{"compound": "L12 Ag3Au", "method": "PBE", "single-crystal elastic constant C44 [GPa]": 44.16, "Hill-averaged Poisson ratio": 0.370, "polycrystalline P-wave velocity [km s⁻¹]": 3.460, "polycrystalline transverse sound velocity [km s⁻¹]": 1.571, "θ_D^el [K]": 202.2}
{"compound": "Zn2SnHfO6", "space_group": "R3", "method": "MACE-MPA-0 (machine-learned potential)", "single-crystal elastic constant C44 [GPa]": 78.17, "Hill-averaged Poisson ratio": 0.249, "polycrystalline P-wave velocity [km s⁻¹]": 5.688, "polycrystalline transverse sound velocity [km s⁻¹]": 3.286, "θ_D^el [K]": 475.6}
{"compound": "Ga2PAs", "space_group": "P3m1", "method": "GFN1-xTB (tight binding)", "single-crystal elastic constant C44 [GPa]": 27.87, "Hill-averaged Poisson ratio": 0.271, "H_V (empirical estimate) [GPa]": 5.155, "polycrystalline P-wave velocity [km s⁻¹]": 4.974, "polycrystalline transverse sound velocity [km s⁻¹]": 2.787, "θ_D^el [K]": 323.9}
{"compound": "InGaN2", "space_group": "P3m1", "method": "MACE-MPA-0 (machine-learned potential)", "single-crystal elastic constant C44 [GPa]": 51.86, "Hill-averaged Poisson ratio": 0.275, "H_V (empirical estimate) [GPa]": 9.369, "polycrystalline P-wave velocity [km s⁻¹]": 5.595, "polycrystalline transverse sound velocity [km s⁻¹]": 3.118, "θ_D^el [K]": 430.7}
{"compound": "Al3P2As", "space_group": "I-4m2", "method": "PET-OMat-S (machine-learned potential)", "single-crystal elastic constant C44 [GPa]": 56.27}
{"compound": "LiAg2Al", "space_group": "Fm-3m", "method": "optB88-vdW", "single-crystal elastic constant C44 [GPa]": 52.91, "Hill-averaged Poisson ratio": 0.311, "polycrystalline P-wave velocity [km s⁻¹]": 4.238, "polycrystalline transverse sound velocity [km s⁻¹]": 2.219, "θ_D^el [K]": 294.3}
{"compound": "TaCrN2", "space_group": "P3m1", "method": "PET-OMat-S (machine-learned potential)", "single-crystal elastic constant C44 [GPa]": 31.72, "Hill-averaged Poisson ratio": 0.398, "polycrystalline P-wave velocity [km s⁻¹]": 5.338, "polycrystalline transverse sound velocity [km s⁻¹]": 2.196, "θ_D^el [K]": 323.5}
{"compound": "SnPbSi", "space_group": "P3m1", "method": "PET-MAD-S 1.6 (machine-learned potential)", "remark": "doubtful: it relaxed to a cell whose proportions differ from the given one's by over 8%", "single-crystal elastic constant C44 [GPa]": 17.32, "Hill-averaged Poisson ratio": 0.333, "polycrystalline P-wave velocity [km s⁻¹]": 3.313, "polycrystalline transverse sound velocity [km s⁻¹]": 1.659, "θ_D^el [K]": 175.1}
{"compound": "FePtNi2", "space_group": "R-3m", "method": "SevenNet-l3i5 (machine-learned potential)", "single-crystal elastic constant C44 [GPa]": 81.35, "Hill-averaged Poisson ratio": 0.324, "polycrystalline P-wave velocity [km s⁻¹]": 4.822, "polycrystalline transverse sound velocity [km s⁻¹]": 2.461, "θ_D^el [K]": 353.8}
{"compound": "Li2NbOsSe6", "space_group": "R3", "method": "SevenNet-0 (machine-learned potential)", "single-crystal elastic constant C44 [GPa]": 5.57}
{"compound": "TiNbMoN3", "space_group": "P3m1", "method": "SevenNet-0 (machine-learned potential)", "single-crystal elastic constant C44 [GPa]": 89.53, "Hill-averaged Poisson ratio": 0.393, "polycrystalline P-wave velocity [km s⁻¹]": 6.112, "polycrystalline transverse sound velocity [km s⁻¹]": 2.570, "θ_D^el [K]": 397.8}
{"compound": "Ga4P2AsSb", "space_group": "R3m", "system": "in the unit cell of In4P2AsSb", "method": "MACE-MPA-0+D3(BJ) (machine-learned potential)", "single-crystal elastic constant C44 [GPa]": 23.92, "Hill-averaged Poisson ratio": 0.045, "polycrystalline P-wave velocity [km s⁻¹]": 3.661, "polycrystalline transverse sound velocity [km s⁻¹]": 2.527, "θ_D^el [K]": 267.7}
{"compound": "double perovskite strontium copper tellurate", "method": "PBEsol", "single-crystal elastic constant C44 [GPa]": 40.02, "maximum spin magnetic moment on a single atom [μ_B]": 0.601, "Hill-averaged Poisson ratio": 0.328, "polycrystalline P-wave velocity [km s⁻¹]": 5.582, "polycrystalline transverse sound velocity [km s⁻¹]": 2.824, "θ_D^el [K]": 406.5, "experiment": "ordered moment = 0.69 μB (tetragonal double perovskite, powder, for Cu, 1.5 K, neutron diffraction), Debye temperature = 381 K (polycrystal, calorimetric, T^3 term of the heat capacity below 10 K)"}
{"compound": "GaAl6Sb7", "space_group": "R3m", "method": "MACE-MPA-0+D3(BJ) (machine-learned potential)", "single-crystal elastic constant C44 [GPa]": 22.38}
{"compound": "MnFe2Ni3", "space_group": "P4/mmm", "method": "MEAM (force field)", "single-crystal elastic constant C44 [GPa]": 75.92}
{"compound": "LaNiAg", "space_group": "P-62m", "method": "PET-OMat-S (machine-learned potential)", "single-crystal elastic constant C44 [GPa]": 30.63, "Hill-averaged Poisson ratio": 0.353, "polycrystalline P-wave velocity [km s⁻¹]": 3.559, "polycrystalline transverse sound velocity [km s⁻¹]": 1.696, "θ_D^el [K]": 205.6}